Computed values

Q: What does r²SCAN give for KAu2Cd3 in C2/m, monoclinic?
A: The formation energy is -0.2 eV per atom.

Q: What does r²SCAN+rVV10 give for SnSiTe3 in P-31m, trigonal?
A: The formation energy is -0.2 eV per atom.

Task: estimate the r²SCAN result for TiTcGa in I4mm.
Answer: formation energy -0.6 eV per atom

Task: estimate the r²SCAN result for TbPtAs in P63/mmc.
Answer: formation energy -1.4 eV per atom

Task: estimate the r²SCANh result for Y18Cu6SnSi5S42 in R3, rhombohedral.
Answer: formation energy -1.8 eV per atom

Q: What does r²SCAN+rVV10 give for PdAg2Sn4 in C2/m?
A: The formation energy is -0.1 eV per atom.

Q: What does r²SCAN+rVV10 give for Eu2CdTl in Fm-3m, cubic?
A: The formation energy is -0.5 eV per atom.

Q: What does r²SCAN+rVV10 give for Ag2MoBr6 in P-31c?
A: The formation energy is -0.5 eV per atom.

Task: estimate the r²SCAN+rVV10 result for Li3La3In8 in Immm, orthorhombic.
Answer: formation energy -0.6 eV per atom

Task: estimate the r²SCAN result for ZrMoN2 in P63/mmc.
Answer: formation energy -0.9 eV per atom

Task: estimate the r²SCAN+rVV10 result for La4Zn3Bi8 in I-42m.
Answer: formation energy -0.7 eV per atom

Q: What does r²SCAN give for TiNb5C5 in C2/m, monoclinic?
A: The formation energy is -0.7 eV per atom.

Q: What does r²SCAN give for Ti2WGa in Fm-3m, cubic?
A: The formation energy is -0.3 eV per atom.

Q: What does r²SCAN give for CdSnN2 in Pna21?
A: The formation energy is 0.1 eV per atom.

Task: estimate the r²SCAN result for Co3PdN in Pm-3m.
Answer: formation energy 0.0 eV per atom

Q: What does r²SCAN+rVV10 give for hexagonal gallium monotelluride?
A: The formation energy is -0.4 eV per atom.
As measured, GaTe (C2/m) has a formation enthalpy of -78 kJ/mol, or -0.40421 eV/atom (298 K, calorimetry).

Q: What does HSE06 give for Ba3SnO5 in I4/mcm, tetragonal?
A: The formation energy is -2.3 eV per atom.

Task: estimate the r²SCAN+rVV10 result for LiPdIn4 in I4/mcm.
Answer: formation energy -0.4 eV per atom

Task: estimate the r²SCAN result for Bi15AlZr16O56 in R-3m, rhombohedral.
Answer: formation energy -2.6 eV per atom

Task: estimate the r²SCAN result for TlLaP2Se6 in P21/c, monoclinic.
Answer: formation energy -0.8 eV per atom

Task: estimate the r²SCAN result for gallium monophosphide (GaP).
Answer: formation energy -0.5 eV per atom
Experimentally, GaP (F-43m) has a formation enthalpy of -103.2 kJ/mol (298 K, tin solution calorimetry).

Q: What does r²SCAN+rVV10 give for ordered In0.5Al0.5Bi in I-42d, tetragonal?
A: The formation energy is 0.0 eV per atom.

Task: estimate the r²SCAN result for GdPd5 in Cmmm, orthorhombic.
Answer: formation energy -0.6 eV per atom

Task: estimate the r²SCAN result for ScHf2Sn in Cmcm, orthorhombic.
Answer: formation energy -0.3 eV per atom